Simulation summary

* NaLiTeO₄ (No. 82), +2.4% uniaxial strain along [110]: PET-OMAD-S (machine-learned potential) volume per atom 16.8 Å^3/atom
* La2YGa (P4/mmm): HSE06 (remark: without LO-TO splitting) top zone-centre optical mode 168 1/cm
* BaScTe3 (C2/m): PBEsol harmonic average of the effective mass of holes over crystal directions 0.935 m_e, shear modulus (VRH average) 12.74 GPa, Hill-averaged Young's modulus 33.16 GPa, Poisson's ratio (Hill) 0.302, polycrystalline longitudinal elastic wave velocity vl 2.901 km/s, S-wave velocity of the polycrystalline material 1.545 km/s
* BaSrSi₈O₁₈ (No. 149): HSE06 (remark: doubtful: it includes the strain energy of another functional's geometry) ΔE_mix vs. P-6c2 BaSi₄O₉ and P-6c2 SrSi₄O₉ 1.453 meV per atom
* Mo2GeSi3 (Amm2): PET-MAD-S 1.6 (machine-learned potential) lowest q = 0 optical phonon frequency ν_opt (minus sign if imaginary) 184.8 1/cm
* NbSi (Pnma): WC theoretical E_gap 0.00 eV
* Cd4STe3 (R3m): Stillinger-Weber (force field) lowest q = 0 optical phonon frequency ν_opt (minus sign if imaginary) 38.81 1/cm
* TaRhIr₂ (No. 123): PBEsol (remark: without LO-TO splitting) top zone-centre optical mode 214 1/cm
* InGaP2 (P-4m2), 3 + 3 superlattice: PET-OMAD-S (machine-learned potential) volume per atom 22.7 Å^3/atom
* CaO₂ (No. 15), -1.5% biaxial strain in the (001) plane: LDA theoretical lowest direct bandgap 2.841 eV
* Mg2CdZnSe4 (P-42m): r2SCAN crystal density 4.335 g/cc, mean nearest-neighbour distance 2.521 angstrom, unit-cell parameter a 5.936 angstrom, c-axis length 5.894 angstrom, avg. NN distance at the Se site (4 neighbors) 2.566 angstrom
* Ga₂SeTe₂ (No. 44): PBEsol shear modulus (VRH average) 17.60 GPa, Hill-averaged Young's modulus 43.42 GPa, Poisson's ratio (Hill) 0.234, polycrystalline longitudinal elastic wave velocity vl 3.048 km/s, S-wave velocity of the polycrystalline material 1.797 km/s
* Ti₃O (No. 65): HSEsol (remark: without LO-TO splitting) top zone-centre optical mode 639 1/cm
* InVO₄ (No. 63), +0.75% shear strain between [010] and [001]: evGW0@r2SCAN theoretical E_gap 5.97 eV
* In₂Ga₃AsSb₄ (No. 44): PET-OMat-S (machine-learned potential) lowest q = 0 optical phonon frequency ν_opt (minus sign if imaginary) 36.20 1/cm, mean κ_lat (T = 300 K) 8.884 W/(m·K), average lattice thermal conductivity of the isotopically pure crystal at room temperature 8.948 W/(m·K)
* BaTi₂O₅ (No. 5): GW (G0W0@PBEsol) theoretical E_gap 4.19 eV; vs measured: optical gap = 3.4 eV (roughly, at an unstated temperature, from the optical absorption edge, on a single crystal)